compound & space group & system & theory & mean atomic volume [A^3/atom] & measured \\
\hline
In4NSbAs2 & Pm & - & vdW-DF-cx & 27 & - \\
MgZn2CdTe4 & Pm & - & WC & 31 & - \\
wurtzite SiGe & P63mc & 1 GPa & Tersoff (force field) & 21 & - \\
Ti3Te2Se & R32 & - & r²SCAN+SOC & 20 & - \\
GaAl2N2P & Cm & (100) biaxial strain, ε = -1.2% & PET-OMat-S (machine-learned potential) & 13 & - \\
Al6NP5 & P3m1 & - & PET-MAD-S 1.6 (machine-learned potential) & 19 & - \\
Ba2AuCu & P4/mmm & - & r²SCAN+D3(BJ) & 31 & - \\
In4Al4NAs7 & R3m & - & PET-MAD-S 1.6 (machine-learned potential) & 24 & - \\
BaZnTe2O7 & Ama2 & 2.5 GPa & BEEF-vdW & 14 & BaZnTe2O7 (Ama2) at ambient pressure: volume = 14.12 Å³/atom (296 K, diffraction) \\
ReAlSn & I4mm & - & SOGGA & 16 & - \\
TaNb3Se2 & P4mm & - & LDA & 18 & - \\
MgLaCu2 & Fm-3m & (111) biaxial strain, ε = +1.2% & r²SCAN-L & 20 & - \\
β-cristobalite SiO2 & I-42d & [110] axis strained uniaxially by +2% & r²SCAN+rVV10 & 15 & unstrained SiO2 (P3221): volume = 12.57 Å³/atom (diffraction) \\
MgZn3Zr4Rh4 & I4mm & [001] axis strained uniaxially by -1.6% & HSE06 & 17 & - \\
Zr2ZnN & C2/m & - & optPBE-vdW & 16 & - \\
ZrPd2Mg & Fm-3m & - & PET-OMat-S (machine-learned potential) & 18 & - \\
Hf3NbN4 & P-6m2 & - & HSE12s & 11 & - \\
NaIn2GaI4 & P2/m & [001] axis strained uniaxially by -1.5% & r2SCAN & 39 & - \\
V2Fe3Al & P4/mmm & - & r2SCAN & 12 & - \\
GaAl3Sb3As & Pmm2 & (100) biaxial strain, ε = -1.5% & PBEsol & 27 & - \\
ZrAuAl & P-6m2 & - & HSE06 & 18 & - \\
Nb2Ta & C2/m & [100] axis strained uniaxially by +0.5% & HSE06 & 18 & - \\
DySc4 & I4/mmm & - & PBEsol & 24 & - \\
Cs2AgRhCl6 & Fm-3m & - & TM & 26 & - \\